DFT results

Formula & Space group & System & Method & Magnetic moment [μB/atom] & experiment \\
\hline
TiOF (0001) surface & R$\bar{3}$m, #166 & d$_{slab}$ = 5.8 Å & DFT-PBEsol & 0.3 & - \\
Fe2CoNi & P4/mmm & - & DFT-PBE & 1.6 & - \\
Co & - & thin (001)-oriented layer, film thickness ~12 Å & DFT-PBE & 1.7 & - \\
ordered CoGe$_{0.25}$Si$_{0.75}$ & Pm, #6 & - & DFT-PBEsol & 0.1 & - \\
FeNiTlTe$_2$ & F222, #22 & - & DFT-PBEsol & 0.5 & - \\
Na$_2$ReI$_3$Br$_3$ & - & freestanding sheet & DFT-PBEsol & 0.3 & - \\
CoFe & P21/m & (010) surface, 5.9 Å film & DFT-PBEsol & 2.3 & - \\
perovskite YTiO$_3$ & - & - & r2SCAN+rVV10 & 0.2 & saturation moment per atom = 0.166 μB (single crystal) \\
CdO & - & thin (10$\bar{1}$0)-oriented layer, ≈12 Å thick, Cd → Ni substitution at the outermost Cd sites & DFT (r2SCAN) & 0.3 & - \\
VCo2Al & Fm-3m & (110) surface, 8.0 Å film & DFT-PBEsol & 0.0 & - \\
Heusler Ni2MnSn & Fm-3m & (110) surface, 6.3 Å film & r2SCAN+rVV10 & 1.2 & - \\
FeAl & Pm-3m & (110) surface, 10.1 Å film & DFT-PBEsol & 0.6 & - \\
L10-ordered MnGa (110) surface & - & d$_{slab}$ = 3.8 Å & DFT-PBE & 1.7 & - \\
HfVO4 & Pc & - & WC & 0.2 & - \\
SbTiO$_3$ & R3m, #160 & - & DFT (LDA) & 0.2 & - \\
Pd$_4$Co$_2$Si$_3$ (010) surface & Amm2, #38 & d$_{slab}$ = 10.3 Å & DFT-PBE & 0.2 & - \\